{"compound": "Cd3S3TeZn", "space_group": "P3m1", "system": "(0001) in-plane biaxial strain of -1.5%", "method": "r²SCAN+D4", "E_strained − E_unstrained [meV/atom]": 3.363, "average in-plane normal stress (+ tensile, − compressive) [GPa]": -1.400}
{"compound": "AlLa", "space_group": "Pm-3m", "method": "GGA-PBEsol", "elastic stiffness constant C44 [GPa]": 53.81, "Hill-averaged Poisson ratio": 0.252, "longitudinal acoustic velocity (polycrystalline average) [km/s]": 4.341, "transverse sound velocity v_t of the polycrystalline aggregate [km/s]": 2.498, "elastic Debye temperature θ_D [K]": 277.3}
{"compound": "CsKO4Os", "space_group": "I-4", "method": "SCAN+rVV10", "V/N [A^3/atom]": 25}
{"compound": "Br4Cl2CsLiSn", "space_group": "C2", "method": "r²SCAN", "V/N [A^3/atom]": 36}
{"compound": "Cs2Ga2BrCl5", "space_group": "P1", "method": "GGA-PBEsol", "theoretical density [g/cm^3]": 3.189, "mean distance to the closest neighbouring atom [Å]": 2.515, "a-axis length [Å]": 6.190, "cell parameter along the b axis [Å]": 7.222, "c [Å]": 8.358, "nearest-neighbor distance averaged over Cl atoms [Å]": 2.243}
{"compound": "AlPS2Se2", "space_group": "C2", "method": "r²SCAN", "low-frequency dielectric constant": 7}
{"compound": "AsGa4InSb4", "space_group": "R3m", "method": "SCAN", "DOS near E_F (about ±0.2 eV) [states/eV per atom]": 0.040}
{"compound": "GaO3Si", "space_group": "P-31m", "system": "[0001], [11-20] shear strain component = +0.75%", "method": "HSE06+BSE", "refractive index at λ = 589 nm from the Bethe–Salpeter equation": 1.938}
{"compound": "FH2Li3", "space_group": "Immm", "method": "PBE0-1/3+SOC", "bulk modulus [GPa]": 48}
{"compound": "L10 CuPd", "method": "AM05", "V/N [A^3/atom]": 13, "experimental value": "CuPd (Pm-3m): volume = 13.34 Å³/atom (diffraction)"}
{"compound": "AlGaN2", "space_group": "I-42d", "method": "WC", "calculated E_g [eV]": 2.9}
{"compound": "Ge2MoNi2Pd", "space_group": "P4mm", "system": "uniaxially strained by -0.5% along [001]", "method": "TPSS", "calculated E_g [eV]": 0.0}